DFT results

We ran PET-OMAD-S (machine-learned potential) on orthorhombic KAsNb₂O₆ (Amm2, #38) (pressurized to 6 GPa) and found that its V/N is 12.6 A^3/atom.

When tetragonal Ca₃HfTiO₇ (I4mm, #107) (pressurized to 8 GPa) is calculated with DFT-PBEsol, the V/N is 12.3 A^3/atom.

When ZrIrPb (P-62m) is calculated with PET-MAD-S 1.6 (machine-learned potential), the V/N is 20.1 A^3/atom.

We ran DFT-PBEsol on triclinic Li₄In₂Al₂Se₃S₅ (P1, #1) (ε_biax = +0.5% in the (100) plane) and found that its V/N is 22.3 A^3/atom.

When tetragonal MoIrCo₆ (P4/mmm, #123) is calculated with DFT (r2SCAN) (remark: doubtful), the V/N is 11.8 A^3/atom.

We ran DFT (r2SCAN) on cubic IrRh₃ (Pm3̄m, #221) and found that its V/N is 13.9 A^3/atom.

We ran MS2 on tetragonal Y₅AgSe₈ (I4̄, #82) and found that its V/N is 23.2 A^3/atom.

When Ta5Mn4Co (P4/mmm) is calculated with PET-OMat-S (machine-learned potential), the V/N is 14.4 A^3/atom.

When Mn2Ru3Zn (P-3m1) is calculated with PET-OMat-S (machine-learned potential), the V/N is 13.3 A^3/atom.

Measurements on BiF3 (Fm-3m) at ambient pressure find a volume of 12.09 Å³/atom (295 K, diffraction). We ran DFT (r2SCAN) on hexagonal BiF₃ (P6₃/mmc, #194) (pressurized to 10 GPa) and found that its V/N is 12.1 A^3/atom.

We ran DFT-PBEsol on rhombohedral V₃Mo₄ (R3̄, #148) and found that its V/N is 14.2 A^3/atom.

We ran hybrid DFT (HSE06) on AlGaSSe2 (Pmm2) and found that its V/N is 27.6 A^3/atom.

We ran DFT-PBEsol on tetragonal K₅PdAgO₂ (P4/mmm, #123) (uniaxial strain ∥ [001]: +1%) and found that its V/N is 28.7 A^3/atom.

When monoclinic HfSn₂PtSe₈ (P2/m, #10) is calculated with r2SCAN+D3(BJ), the V/N is 25.3 A^3/atom.

When Ir4HgTl3 (P4/mmm) is calculated with DFT-PBEsol, the V/N is 17.3 A^3/atom.

We ran MACE-MPA-0 (machine-learned potential) on monoclinic AuSn₂Sb₃ (Cm, #8) and found that its V/N is 34.3 A^3/atom.

We ran MS-B86bl on NiAu (R-3m) and found that its V/N is 14.3 A^3/atom.

We ran DFT (r2SCAN) on ZrPdCuIn (P-43m) and found that its V/N is 17.1 A^3/atom.

We ran DFT-PBEsol on orthorhombic Y₃Pd₃CdPb₂ (Amm2, #38) and found that its V/N is 21.5 A^3/atom.

We ran hybrid DFT (HSE06) on CoCu (Pmma) (at 20 GPa) (remark: doubtful) and found that its V/N is 10.8 A^3/atom.

When Mg4La4Li3CdIn4 (P-43m) is calculated with GAM, the V/N is 26.4 A^3/atom.

We ran MACE-MPA-0 (machine-learned potential) on Sr2UCdO6 (Fm-3m) and found that its V/N is 16.1 A^3/atom.

When monoclinic Ge₃Se₄ (C2/m, #12) is calculated with DFT-PBEsol, the V/N is 22.3 A^3/atom.

When tetragonal PdCuGa₂ (P4/mmm, #123) is calculated with SevenNet-l3i5 (machine-learned potential), the V/N is 14.6 A^3/atom.

When monoclinic NbMo₂S₃Te₂Se (Cm, #8) is calculated with rVV10, the V/N is 22.3 A^3/atom.

We ran hybrid DFT (HSE06) on trigonal CaRh₂S₆ (P3̄1m, #162) and found that its V/N is 18.8 A^3/atom.

When orthorhombic AgCuCoSn (Pmmm, #47) is calculated with DFT (r2SCAN), the V/N is 14.8 A^3/atom.

When orthorhombic TiV₂W (Immm, #71) (ε_biax = -2% in the (100) plane) is calculated with DFT (r2SCAN), the V/N is 14.5 A^3/atom.

When hexagonal LaCuPb (P6₃mc, #186) (ε_biax = +0.75% in the (101̄0) plane) is calculated with DFT (r2SCAN), the V/N is 25.7 A^3/atom.

We ran DFT-PBEsol on monoclinic Pb₂MgMoO₆ (C2/m, #12) and found that its V/N is 12.5 A^3/atom.

We ran SevenNet-0 (machine-learned potential) on trigonal Y₃Zn₂Ga (P3̄m1, #164) and found that its V/N is 23.0 A^3/atom.

We ran AM05 on PtB2SiO6 (R-3) and found that its V/N is 8.9 A^3/atom.